Simulation summary

NiAs-type chromium monotelluride, spins ferromagnetic by DFT-PBEsol => a-axis lattice constant 4.057 Å, unit-cell parameter c 6.040 Å, density 6.929 g/cc, average nearest-neighbor distance ⟨dNN⟩ 2.787 Å; vs experiment: CrTe (NiAs type (B8), P63/mmc): a = 3.96, c = 6.17 Å (X-ray powder diffraction)
Pb2ZrTiO6 [Fm-3m], at 7.5 GPa by DFT (r2SCAN) => a-axis lattice constant 7.991 Å, density 8.454 g/cc, average nearest-neighbor distance ⟨dNN⟩ 2.127 Å, shortest center-to-vertex distance in the Pb coordination polyhedron 2.826 Å, largest Pb–ligand distance in the first coordination shell 2.826 Å, ΔV/V0 -3.736 %
Al5N6Sc [C2/m], -1% uniaxial strain along [010] by hybrid DFT (HSE06) => calculated smallest direct gap 4.712 eV
Nb2O5 [Cmmm], +0.8% uniaxial strain along [100] by PW91 => calculated VBM–CBM gap 1.48 eV; vs experiment: unstrained Nb2O5 (phase not stated): band gap = 3.4 eV (approximate)
Cd4SSeTe2 [P-42m] by PET-OMat-S+D3(BJ) (machine-learned potential) => lowest Γ-point phonon frequency excluding acoustic modes (imaginary reported as negative) 30.84 cm⁻¹
CdSSeZn [P3m1], -1% biaxial strain in the (0001) plane by HSE06@PBE => calculated VBM–CBM gap 2.00 eV; vs experiment: Cd0.5Zn0.5S0.5Se0.5 (wurtzite, P63mc): band gap = 2.43 eV (film, 300 K, optical transmission)
fluorite thorium dioxide, +2% biaxial strain in the (001) plane by SevenNet-l3i5 (machine-learned potential) => average volume per atom 15.2 Å³/atom; vs experiment: unstrained ThO2 (Fm-3m): volume = 14.57 Å³/atom (diffraction)
B12C2Ga [R-3m], +2.4% uniaxial strain along [0001] by PBE+D3(BJ) (remark: doubtful: the average over energy may be far from the value at the Fermi level itself, and can even change the other way) => density of electronic states g(E) within roughly 0.4 eV on either side of the Fermi level 0.128 states/eV per atom